Calculated properties

Task: estimate the DFT-PBEsol result for HfVCSi in R3m.
Answer: magnetic moment per atom 0.1 μB/atom

Q: What does DFT-PBEsol give for copper(II) metasilicate (CuSiO3) in R32 (remark: doubtful)?
A: The magnetic moment per atom is 0.2 μB/atom.

Q: What does DFT (r2SCAN) give for Co6CuRhTa4 in Cm (under 3 GPa)?
A: The magnetic moment per atom is 0.7 μB/atom.

Q: What does DFT (LDA) give for ReS2Te2Ti in P-6m2?
A: The magnetic moment per atom is 0.0 μB/atom.

Task: estimate the DFT-PBEsol result for TiAuCu2 in P4/mmm (-3% biaxial strain in the (001) plane).
Answer: magnetic moment per atom 0.1 μB/atom

Q: What does DFT-PBE give for Fe3NiP2 in Pmc21?
A: The magnetic moment per atom is 0.6 μB/atom.

Task: estimate the RPBE result for GaMn in Pm-3m (remark: not the ground state).
Answer: magnetic moment per atom 0.0 μB/atom

In the lab, Fe0.5Pd0.5 (alloy, Fm-3m) at ambient pressure shows a saturation moment per atom of 1.604 μB.
Q: What does AM05 give for L10-ordered iron palladium (under 10 GPa)?
A: The magnetic moment per atom is 1.6 μB/atom.

Q: What does DFT-PBEsol give for iron monoselenide (FeSe) in P63/mmc (opposite spins on successive (10-10) layers)?
A: The magnetic moment per atom is 0.0 μB/atom.

Q: What does DFT-PBE give for GaNd in Cmcm ((010) in-plane biaxial strain of +2%, no out-of-plane cell relaxation)?
A: The magnetic moment per atom is 1.8 μB/atom.

Q: What does PBE+U give for Tl2CoP2O7 in P-421m?
A: The magnetic moment per atom is 0.0 μB/atom.

Q: What does LAK give for nickel monoboride (NiB) in P63/mmc (at the lattice parameters of RhB)?
A: The magnetic moment per atom is 0.0 μB/atom.

Task: estimate the DFT-PBE result for MnAg2Sn2 in Imma.
Answer: magnetic moment per atom 0.0 μB/atom

Q: What does DFT-PBE give for FeGe2Mn in P6/mmm ((0001) in-plane biaxial strain of +1%, no out-of-plane cell relaxation)?
A: The magnetic moment per atom is 0.7 μB/atom.

Q: What does DFT-PBEsol give for FeMn3Si4 in R3?
A: The magnetic moment per atom is 0.3 μB/atom.

Task: estimate the WC result for Co6FeMn in P4/mmm.
Answer: magnetic moment per atom 1.6 μB/atom

Q: What does DFT-PBEsol give for CuF4Mg in Cmmm?
A: The magnetic moment per atom is 0.2 μB/atom.

Task: estimate the DFT-PBEsol result for FeO3P in R3m (-0.5% isotropic strain within the (0001) plane).
Answer: magnetic moment per atom 0.0 μB/atom

Q: What does DFT (r2SCAN) give for NiO10Sr4V2 in I4/mmm?
A: The magnetic moment per atom is 0.1 μB/atom.

Q: What does DFT-PBEsol give for Co2Ni5 in Immm (+2% [100] uniaxial strain, lateral dimensions fixed)?
A: The magnetic moment per atom is 0.9 μB/atom.

Task: estimate the PW91 result for CoNi2Sn in Fm-3m.
Answer: magnetic moment per atom 0.4 μB/atom

Task: estimate the DFT (LDA) result for Fe3Ni3Si2 in Pmmm.
Answer: magnetic moment per atom 0.8 μB/atom

Task: estimate the AM05 result for CrN2Na in I-42d (-1.6% isotropic strain within the (001) plane).
Answer: magnetic moment per atom 0.2 μB/atom

Q: What does DFT (r2SCAN) give for BeCo2O4 in Fd-3m?
A: The magnetic moment per atom is 0.0 μB/atom.